Computed values

Formula, Space group, Case, experiment, Theory, Atomic volume [Å3/atom]
MoN (molybdenum mononitride), P63/mmc, +1.5% uniaxial strain along [0001], unstrained MoN (P63mc): volume = 10.01 Å³/atom (diffraction), BEEF-vdW, 10.3
K4H2ClBr, P2/m, +1.5% biaxial strain in the (001) plane, -, PET-OMat-S (machine-learned potential), 30.0
CsIO3, R3m, -, "volume = 20.37 Å³/atom (296 K, diffraction)", LDA, 17.5
Al3AuZr3Si2, P-62m, -, -, vdW-DF3-opt1, 17.3
MgHfO3 (magnesium hafnate), R-3, -, -, r²SCAN, 11.5
Rh2SrAs2, I4/mmm, +1.2% uniaxial strain along [001], -, CHGNet 0.3.0 (machine-learned potential), 20.3
Cu3CdRh2, Cmmm, -, -, r²SCAN, 13.5
Ta3Pd, Pm-3n, -, -, rev-vdW-DF2, 17.2
RhLiNa2Cl6, R3, +1.6% uniaxial strain along [0001], -, vdW-DF, 25.4
F (fluorine), C2/m, at 4.5 GPa, -, optB86b-vdW, 11.1
AlNiP, F-43m, -, -, SCAN, 13.2
AlPt4Ti, Cmmm, -, -, PBEsol, 14.8